Simulation summary

monoclinic As₄S₃Se₃ in Cm, no. 8; MACE-MPA-0+D3(BJ) (machine-learned potential); lowest optical-branch frequency at the BZ center (negative for an imaginary mode): 22.59 1/cm
K3TaO8 in I-42m, Sr substituting for K (4-fold site), 1 in 6; DFT-r2SCAN; net spin magnetic moment per cell: 1 μB; largest on-site spin moment: 0.117 μB
TiS2 in P-3m1, neutral S interstitial, 27-atom cell, S-rich; SevenNet-l3i5 (machine-learned potential) (remark: doubtful: it includes the strain energy of another functional's geometry); formation energy: 2.54 eV
Bi2InSb3Te9 in Cm, sheet, 1 layer; r2SCAN+D4 (remark: doubtful: it includes the strain energy of another functional's geometry); E_f: -0.17 eV atom⁻¹
monoclinic K₅NaSb₂O₈ in P2, no. 3; DFT-PBEsol; avg. distance from K to its 2 NNs: 2.596 angstrom; avg. distance from Na to its 2 NNs: 2.235 angstrom
orthorhombic HfZrSi₂ in Pmn2₁, no. 31; PW91; near-Fermi-level density of states (DOS, window half-width ≈ 0.2 eV): 0.234 states/eV per atom
orthorhombic W₂MoSi₆ in C222, no. 21; PET-MAD-S 1.6 (machine-learned potential); lowest optical-branch frequency at the BZ center (negative for an imaginary mode): 150.3 1/cm
orthorhombic TiTaAl₄ in Amm2, no. 38, (010)-oriented surface, d_slab = 9.7 Å; DFT-PBEsol; vacuum work function: 4.37 eV
Bi2Te3 in R-3m, sheet, 3 layers; DFT (LDA); theoretical electronic band gap: 0.43 eV; vs measured: Bi2Te3 (R-3m): band gap = 0.1 eV (film, 2 layers, Scanning tunnelling spectroscopy)
NiAl, (110) thin film, thickness ≈ 8 Å, Si substituted for the outermost Al; DFT-PBEsol; vacuum work function: 5.04 eV
NaCl, (001)-oriented surface, d_slab = 5.6 Å; HSE06@PBE; conduction band minimum below the vacuum level: 1.47 eV; vs measured: NaCl (rock salt, Fm-3m): electron affinity = 0.5 eV (single crystal, from lowering of Na work function at Na colloids in NaCl, photoconductivity versus photoemission threshold)
monoclinic BiSbSeTe₂ in C2/m, no. 12, 2D form, 2 monolayers; rSCAN; theoretical direct gap E_g,dir: 0.637 eV